Computed values

## Pb2CdZnSe4 (lead cadmium zinc selenide) (space group Pmmm, #47)
hybrid DFT (HSE06) results
DOS within ~0.2 eV of EF: 0.117 states/eV per atom

## WMo2Te6 (tungsten molybdenum telluride) (space group C2/m, #12), ε_biax = +2.4% in the (001) plane
optB88-vdW results
remark: doubtful: the average over energy may be far from the value at the Fermi level itself, and can even change the other way
DOS within ~0.2 eV of EF: 0.590 states/eV per atom

## TaNb4Ru5 (space group P2/m), +2.4% uniaxial strain along [001]
DFT (PBEsol) results
DOS within ~0.2 eV of EF: 0.667 states/eV per atom
stress along the uniaxial loading direction (positive for tension): 5.778 GPa

## CoPtGa8 (space group Cmmm)
DFT (PBEsol) results
DOS within ~0.2 eV of EF: 0.494 states/eV per atom

## Ti-Mo-Al compound Ti3MoAl2 (space group P4/mmm, #123), external pressure of 6 GPa
DFT (r2SCAN) results
DOS within ~0.2 eV of EF: 0.605 states/eV per atom

## Ca-Ir-Ga-Sn compound CaIrGaSn (space group Cmc21, #36), external pressure of 2 GPa
HISS results
DOS within ~0.2 eV of EF: 0.347 states/eV per atom

## VB4 (space group Immm)
optB88-vdW results
DOS within ~0.2 eV of EF: 0.352 states/eV per atom

## CoPd2PtTe6 (cobalt palladium platinum telluride) (space group R-3, #148)
HSE12s results
DOS within ~0.2 eV of EF: 0.338 states/eV per atom

## Ta-Mo compound Ta3Mo5 (space group Imm2, #44), external pressure of 4 GPa
DFT (r2SCAN) results
DOS within ~0.2 eV of EF: 0.466 states/eV per atom

## LaRuSi2 (lanthanum ruthenium silicide) (space group Cmcm, #63)
DFT (PBEsol) results
DOS within ~0.2 eV of EF: 0.741 states/eV per atom

## Sc-Pt-Ga compound Sc2PtGa (space group P4/mmm, #123), keeping the Sc2CoGa lattice
DFT (PBEsol) results
DOS within ~0.2 eV of EF: 0.529 states/eV per atom
avg. Fermi velocity vF: 3.989 10⁵ m/s
Poisson's ratio (Voigt–Reuss–Hill average): 0.367
speed of sound (longitudinal, polycrystalline): 4.791 km/s
polycrystalline transverse sound velocity: 2.198 km/s
θD^el: 289.7 K

## Mn-Co compound Mn4Co5 (space group I4/mmm, #139)
GAM results
DOS within ~0.2 eV of EF: 0.656 states/eV per atom
spin polarization near the Fermi level: -56.55 %
largest local spin magnetic moment μ_spin: 3.553 μ_B

## Co-Mn compound CoMn (space group P3m1, #156), ε_biax = +1.2% in the (10-10) plane
DFT (PBEsol) results
DOS within ~0.2 eV of EF: 1.434 states/eV per atom
avg. Fermi velocity vF: 2.415 10⁵ m/s
spin polarization near the Fermi level: -2.44 %
largest local spin magnetic moment μ_spin: 1.269 μ_B
strain energy: 4.087 meV atom⁻¹
mean in-plane stress σ∥ (positive = tensile): 5.214 GPa

## EuSrTi2O6 (space group I-42m), +1.5% biaxial strain in the (001) plane
OFR2 results
DOS within ~0.2 eV of EF: 1.020 states/eV per atom
spin polarization near the Fermi level: 88.55 %
largest local spin magnetic moment μ_spin: 6.261 μ_B

## Pd2PtC2 (palladium platinum carbide) (space group C2, #5), (010) in-plane biaxial strain of -4.5%, no out-of-plane cell relaxation
optB88-vdW results
DOS within ~0.2 eV of EF: 0.392 states/eV per atom

## TaPdTe4 (space group Cm)
HSEsol results
DOS within ~0.2 eV of EF: 0.434 states/eV per atom

## Ti2GaN (space group P63/mmc), +1.6% uniaxial strain along [1-100]
DFT (LDA) results
DOS within ~0.2 eV of EF: 0.432 states/eV per atom

## NbC (niobium carbide) (space group P-6m2, #187)
DFT (PBEsol) results
DOS within ~0.2 eV of EF: 0.809 states/eV per atom
avg. Fermi velocity vF: 3.702 10⁵ m/s
Voigt–Reuss–Hill shear modulus: 107.3 GPa
Young's modulus (Voigt–Reuss–Hill average): 286.4 GPa
C11: 482.9 GPa
C12: 174.3 GPa
measured: NbC (Fm-3m): shear modulus = 198 GPa (room-temperature experiment of Brown et al. 1966), Young's modulus = 580 GPa

## ZrPt6Ag (space group P4/mmm), +2.4% biaxial strain in the (001) plane, other dimensions held
DFT (r2SCAN) results
DOS within ~0.2 eV of EF: 0.904 states/eV per atom
mean in-plane stress σ∥ (positive = tensile): 10.19 GPa

## Zr-V compound Zr8V (space group I4/mmm, #139), ε_biax = +3% in the (001) plane
DFT (PBEsol) results
DOS within ~0.2 eV of EF: 1.369 states/eV per atom
mean in-plane stress σ∥ (positive = tensile): 3.080 GPa

## NbS2 (space group R-3m)
DFT (LDA) results
DOS within ~0.2 eV of EF: 0.636 states/eV per atom
avg. Fermi velocity vF: 4.182 10⁵ m/s

## CuSc4SeS2 (space group P2/m, #10), keeping the Y4CuSeS2 lattice
DFT (r2SCAN) results
DOS within ~0.2 eV of EF: 0.680 states/eV per atom

## Fe2PtB2 (space group P4/mbm)
DFT (LDA) results
DOS within ~0.2 eV of EF: 0.835 states/eV per atom
spin polarization near the Fermi level: -24.11 %
Voigt–Reuss–Hill shear modulus: 79.35 GPa
Young's modulus (Voigt–Reuss–Hill average): 217.3 GPa
C11: 387.8 GPa
C12: 204.2 GPa

## RuO2 (ruthenium oxide) (space group P42/mnm, #136), ε_biax = +0.5% in the (110) plane
SCAN results
DOS within ~0.2 eV of EF: 0.487 states/eV per atom